First-principles data

| compound | symmetry | case | method | computed energy band gap [eV] | experiment |
|---|---|---|---|---|---|
| CaBrCl | Cmmm | - | HSE06@PBE | 6.34 | - |
| SnGeSi | P-3m1, #164 | - | LDA | 0.00 | - |
| Ca6In2O | Fm-3m, #225 | (110) in-plane biaxial strain of +2% | HSE06 | 0.00 | - |
| CuPTe3 | P42/mnm, #136 | - | MS-PBEl | 0.00 | - |
| Cu6TaVTe8 | P-4m2, #115 | (110) in-plane biaxial strain of +3% | HSE06 | 1.43 | - |
| MoF6 | P-31m | at 2 GPa | LDA | 4.14 | - |
| Cu2CdIn2Se5 | Cm, #8 | - | HSE06 | 0.62 | - |
| Ge2SSe | Pmn21, #31 | - | GW (G0W0 from PBE) | 1.31 | Ge2SSe (alloy, Pnma): band gap 1.38 eV (polarised absorption and photoreflectance) |
| 36H-silicon carbide | - | (0001) in-plane biaxial strain of -0.5% | HSE06 | 2.71 | unstrained SiC (α (mainly 6H), P63mc): band gap 2.86 eV (298 K) |
| Co2Te | Cmcm, #63 | - | HSE06+D3(BJ) | 0.00 | - |
| BeZn3TeS3 | R3m, #160 | - | r²SCAN0 | 3.44 | - |
| VRh | P4/mmm, #123 | +3.38% shear deformation between [110] and [001] | HISS | 0.00 | - |